{"formula": "AgNiSb2", "sg": "P-3m1", "xc": "DFT (PBE)", "volume per atom [Å3/atom]": 21}
{"formula": "Mn3SnC", "sg": "Pm-3m", "xc": "DFT (PBEsol)", "lattice constant a [Å]": 3.842, "mass density [g cm⁻³]": 8.655, "average nearest-neighbor distance [Å]": 2.080, "experimental value": "a = 3.989 Å (cubic antiperovskite, powder, 300 K, x-ray diffraction)"}
{"formula": "NbMo3S7Se", "sg": "P3m1", "xc": "BLYP", "remark": "doubtful: it includes the strain energy of another functional's geometry", "formation energy from the elements [eV per atom]": -0.7}
{"formula": "MoWS4 (molybdenum tungsten sulfide)", "case": "isolated sheet", "xc": "GFN1-xTB (tight binding)", "lowest optical-branch frequency at the BZ center (negative for an imaginary mode) [1/cm]": 116.3}
{"formula": "SrCuNiAs2 (strontium copper nickel arsenide)", "sg": "I-4m2", "case": "(110)-plane biaxial strain: +1.5%", "xc": "DFT (PBE)", "theoretical E_gap [eV]": 0.0}
{"formula": "NiCoB2 (nickel cobalt boride)", "sg": "P21/m", "case": "-1% [100] uniaxial strain", "xc": "PET-OMAD-S (machine-learned potential)", "volume per atom [Å3/atom]": 8}
{"formula": "CaBaHf2O6 (calcium barium hafnium oxide)", "sg": "Amm2", "xc": "DFT (PBE)", "remark": "doubtful: it includes the strain energy of another functional's geometry", "formation energy from the elements [eV per atom]": -3.3}
{"formula": "Cd2AsCl", "sg": "R3m", "xc": "PBE+D3(BJ)", "remark": "doubtful: the cell is unstable against strain in DFT", "C11 [GPa]": 40.28, "C12 [GPa]": 58.46, "C13 [GPa]": 15.63, "C33 [GPa]": 33.05, "C44 [GPa]": 4.78}
{"formula": "cubic SrTiO3", "case": "-1.2% [111] uniaxial strain", "xc": "DFT (PBEsol)", "E(ε) − E(0) [meV/atom]": 1.633, "uniaxial stress (+ tensile, − compressive) [GPa]": -3.470}
{"formula": "V-Fe-Sn compound VFe2Sn", "sg": "Fm-3m", "xc": "DFT (PBEsol)", "remark": "not the ground state", "net magnetic moment μ [μ_B/atom]": 0.2}
{"formula": "B1 NaF", "case": "+1.5% biaxial (111) strain at constant perpendicular cell length", "xc": "GW (G0W0@PBE)", "theoretical E_gap [eV]": 10.4, "experimental value": "unstrained NaF (Fm-3m): band gap = 11.5 eV (approximate value)"}
{"formula": "tetragonal perovskite BaTiO3", "xc": "DFT-LDA", "theoretical E_gap [eV]": 1.7, "experimental value": "band gap = 3.2 eV (tetragonal)"}
{"formula": "EuCO3", "sg": "R3m", "xc": "DFT (PBE)", "remark": "without LO-TO splitting", "ω_max(Γ) [1/cm]": 1387}
{"formula": "TiReSe4 (titanium rhenium selenide)", "sg": "P-6m2", "xc": "rev-vdW-DF2", "remark": "doubtful: it includes the strain energy of another functional's geometry", "formation energy from the elements [eV per atom]": -0.6}
{"formula": "LaSi2NbO8", "sg": "I-4m2", "case": "(100)-plane biaxial strain: +0.8%", "xc": "DFT (PBE)", "remark": "doubtful: the k-points may have missed a band edge, or a crossing of bands", "effective mass of electrons [m_0]": 3.65}
{"formula": "monoclinic GaAlO3", "sg": "C2/m", "xc": "PET-OMAD-S (machine-learned potential)", "volume per atom [Å3/atom]": 10}
{"formula": "MgZnO2", "sg": "P3m1", "case": "P3m1 order with 17% unlike pairs", "xc": "DFT (PBE)", "formation energy from the elements [eV per atom]": -2.0}
{"formula": "Pr-Au-Cd compound PrAu2Cd", "sg": "Fm-3m", "case": "+2.25% biaxial (001) strain at constant perpendicular cell length", "xc": "MACE-MPA-0 (machine-learned potential)", "remark": "not the ground state", "E(ε) − E(0) [meV/atom]": 9.954, "mean biaxial stress (tension positive) [GPa]": 2.907}
{"formula": "Fe-Ni compound Fe3Ni2", "sg": "Immm", "xc": "DFT (PBE)", "lattice constant a [Å]": 2.632, "unit-cell edge length b [Å]": 3.266, "c-axis lattice parameter [Å]": 13.35, "mass density [g cm⁻³]": 8.246, "average nearest-neighbor distance [Å]": 2.464}
{"formula": "InGaN2", "sg": "P3m1", "xc": "PBE0@PBE", "theoretical E_gap [eV]": 1.7, "experimental value": "In0.5Ga0.5N (alloy, wurtzite, P63mc): band gap = 1.75 eV (film, 295 K, optical absorption)"}
{"formula": "LaBiAl2O6", "sg": "Fm-3m", "case": "on the lattice of LaYAl2O6", "xc": "SevenNet-l3i5 (machine-learned potential)", "isotropic shear modulus μ (Hill approximation) [GPa]": 112.4, "E_Hill [GPa]": 286.5, "C11 [GPa]": 319.4, "C12 [GPa]": 157.5, "C44 [GPa]": 140.1, "ν (Hill average)": 0.274}
{"formula": "ZrN (zirconium nitride)", "sg": "P63/mmc", "case": "(0001)-plane biaxial strain: -0.5%", "xc": "DFT (PBE)", "lowest optical-branch frequency at the BZ center (negative for an imaginary mode) [1/cm]": 172.0}
{"formula": "trigonal Se", "sg": "P3121", "xc": "DFT (PBE)", "mass density [g cm⁻³]": 4.429, "average nearest-neighbor distance [Å]": 2.404, "c-axis lattice parameter [Å]": 5.049, "average nearest-neighbor distance at the 2-coordinate Se site [Å]": 2.404, "experimental value": "density = 4810 kg/m³, or 4.81 g/cm³ (grey), a = 4.366, c = 4.959 Å (grey hexagonal)"}
{"formula": "SnGe (tin germanide)", "sg": "P3m1", "case": "+2.4% biaxial (0001) strain at constant perpendicular cell length", "xc": "GFN1-xTB (tight binding)", "E(ε) − E(0) [meV/atom]": 12.17, "mean biaxial stress (tension positive) [GPa]": 2.613}